Measurements on SiO2 (C2221) find a = 5.034, b = 8.755, c = 8.212 Å (diffraction, on the paper's own axes). Measurements on unstrained SiO2 (α-tridymite, C2221) find a density of 2.26 g/cm³.
Task: estimate the GGA-PBE result for orthorhombic tridymite (SiO2) in C222_1 (+1.2% strain applied along the [100] axis).
Answer: a-axis length 5.109 Å, b 8.919 Å, c-axis length 8.416 Å, crystallographic density D_x 2.081 g/cc, mean nearest-neighbour distance 1.620 Å and shortest center-to-vertex distance in the Si coordination polyhedron 1.615 Å

Q: What does GGA-PBEsol give for Ga4Al2As5Sb in Pm?
A: The a-axis length is 7.035 Å, the b is 4.067 Å, the c-axis length is 9.950 Å, the crystallographic density D_x is 4.838 g/cc, the mean nearest-neighbour distance is 2.464 Å and the β (conventional cell) is 90.08 degrees.

Q: What does rev-vdW-DF2 give for NbPI in P-6m2 (P = 0.5 GPa)?
A: The a-axis length is 3.709 Å, the c-axis length is 12.52 Å, the crystallographic density D_x is 5.583 g/cc, the mean nearest-neighbour distance is 2.653 Å, the shortest center-to-vertex distance in the I coordination polyhedron is 2.882 Å and the largest I–ligand distance in the first coordination shell is 2.882 Å.

Experimentally, NaBiO2 (C2/c) has a = 7.392, b = 7.255, c = 5.882 Å (diffraction, on the paper's own axes).
Q: What does GGA-PBE give for NaBiO2 in C2/c?
A: The a-axis length is 7.352 Å, the b is 7.307 Å, the c-axis length is 5.982 Å, the crystallographic density D_x is 6.818 g/cc, the mean nearest-neighbour distance is 2.219 Å and the β (conventional cell) is 126.9 degrees.

Q: What does GGA-PBE give for WMo2 in Fmmm?
A: The a-axis length is 3.171 Å, the b is 4.487 Å, the c-axis length is 13.44 Å, the crystallographic density D_x is 13.05 g/cc, the mean nearest-neighbour distance is 2.742 Å and the shortest center-to-vertex distance in the W coordination polyhedron is 2.747 Å.

Task: estimate the GGA-PBEsol result for YScAl2N4 in R-3m.
Answer: a-axis length 3.112 Å, c-axis length 30.05 Å, crystallographic density D_x 4.819 g/cc and mean nearest-neighbour distance 2.155 Å

Task: estimate the GGA-PBEsol result for NbW2Mo in P4mm.
Answer: a-axis length 3.172 Å, c-axis length 6.361 Å, crystallographic density D_x 14.44 g/cc and mean nearest-neighbour distance 2.740 Å

In experiments on PrRu3B2 (P6/mmm), a = 5.532, c = 3.015 Å (diffraction).
Q: What does GGA-PBEsol give for PrRu3B2 in P6/mmm?
A: The a-axis length is 5.477 Å, the c-axis length is 2.952 Å, the crystallographic density D_x is 10.08 g/cc, the mean nearest-neighbour distance is 2.295 Å, the shortest center-to-vertex distance in the Ru coordination polyhedron is 2.163 Å and the largest Ru–ligand distance in the first coordination shell is 2.163 Å.

Q: What does r²SCAN give for ordered Mg0.5Zn0.5Sc2O4 in F-43m?
A: The a-axis length is 8.756 Å, the crystallographic density D_x is 3.933 g/cc, the mean nearest-neighbour distance is 2.051 Å, the shortest center-to-vertex distance in the Sc coordination polyhedron is 2.112 Å and the largest Sc–ligand distance in the first coordination shell is 2.121 Å.

In the lab, IrSi (Pnma) at ambient pressure shows a density of 13.1 g/cm³.
Task: estimate the GGA-PBEsol result for IrSi in Pm-3m (P = 1.5 GPa).
Answer: a-axis length 2.974 Å, crystallographic density D_x 13.91 g/cc, mean nearest-neighbour distance 2.576 Å and avg. NN distance at the Ir site (8 neighbors) 2.576 Å

Task: estimate the GGA-PBEsol result for ordered ZnS0.2Se0.8 in I-4m2.
Answer: a-axis length 3.951 Å, c-axis length 27.87 Å, crystallographic density D_x 5.153 g/cc and mean nearest-neighbour distance 2.409 Å

Task: estimate the GGA-PBEsol result for PbSrHfZrO6 in F-43m.
Answer: a-axis length 8.249 Å, crystallographic density D_x 7.816 g/cc and mean nearest-neighbour distance 2.232 Å

Task: estimate the GGA-PBE result for Ru2IrNiSi8 in R3m (P = 15 GPa).
Answer: a-axis length 3.742 Å, c-axis length 40.72 Å, crystallographic density D_x 6.837 g/cc, mean nearest-neighbour distance 2.352 Å, shortest center-to-vertex distance in the Ir coordination polyhedron 2.370 Å and largest Ir–ligand distance in the first coordination shell 2.485 Å

Task: estimate the GGA-PBEsol result for FeNbO4 in Cmmm (FM spin arrangement).
Answer: a-axis length 6.523 Å, b 6.703 Å, c-axis length 3.023 Å, crystallographic density D_x 5.345 g/cc and mean nearest-neighbour distance 1.981 Å

Q: What does GGA-PBEsol give for Pd3Sn in Pmmn (-0.8% biaxial strain in the (100) plane)?
A: The a-axis length is 4.628 Å, the b is 5.668 Å, the c-axis length is 4.743 Å, the crystallographic density D_x is 11.69 g/cc, the mean nearest-neighbour distance is 2.752 Å and the shortest center-to-vertex distance in the Sn coordination polyhedron is 2.751 Å.

Task: estimate the PBE+D3(BJ) result for ordered W0.5Mo0.5Se1.75Te0.25 in P3m1.
Answer: a-axis length 3.303 Å, c-axis length 25.70 Å, crystallographic density D_x 8.481 g/cc and mean nearest-neighbour distance 2.547 Å